First-principles data

* C3GaGe2NSi (Pm): DFT (r2SCAN) hole effective mass (harmonic mean over directions) 0.545 m_e
* O4PtZn2 (Imma), Imma order with 62% unlike pairs: SevenNet-0 (machine-learned potential) formation energy per atom -0.71 eV/atom
* O4Pb3 (Pbam): DFT (r2SCAN) b-axis length 9.963 angstrom, lattice constant c 3.455 angstrom, theoretical density 9.574 g/cc, mean nearest-neighbour distance 2.234 angstrom [measured: O4Pb3 (P42/mbc): density 9.1 g/cm³ (298 K)]
* AgCu2BiSe4 (I-42m): r²SCAN+D4 density of states within about 0.2 eV of the Fermi energy 0.550 states/eV per atom
* Cr2S3Se (P3m1), -0.5% biaxial strain in the (0001) plane: r²SCAN+rVV10 ΔE vs. the undeformed cell 0.693 meV atom⁻¹, average in-plane stress (σ_xx + σ_yy)/2 (tensile > 0) -1.258 GPa
* C12H8N2O4 (P-1), at 4 GPa: HSEsol (remark: doubtful) electron effective mass 0.83 m_e
* In5N2P2Sb (R3m), at 3 GPa: DFT-PBEsol volume per atom 21.8 Å³/atom
* CMg2 (Fm-3m), -1.5% biaxial strain in the (001) plane: PBEsol+D3(BJ) calculated band gap 0.64 eV
* zinc-blende GeSi, +2% uniaxial strain along [001], other dimensions held: hybrid DFT (HSE06) electron effective mass 0.26 m_e
* AsNb (Pnma), on the lattice of MoAs: MGGAC calculated band gap 0.00 eV [measured: unstrained AsNb (I41md): band gap 0 eV (a metal, no gap)]
* C6H11NO2 (Pna2_1): DFT (LDA) calculated E_g^dir 4.636 eV
* NiZrGeAs (P4/nmm): r²SCAN-L magnetic moment 0.07 μ_B/atom
* Li2NbO3 (Immm): BLYP density of states within about 0.2 eV of the Fermi energy 0.234 states/eV per atom
* Au2F6Ti (P-31m): DFT-PBEsol electron effective mass 0.76 m_e
* Al8Mo (I4/mmm): PBEsol+DMFT largest lasting magnetic moment of any d shell in the paramagnetic regime 0.125 μ_B, largest equal-time local magnetic moment of any d shell 1.724 μ_B, mass enhancement factor 1.038
* Ag3AuZn (C2/c): hybrid DFT (HSE06) formation energy per atom -0.08 eV/atom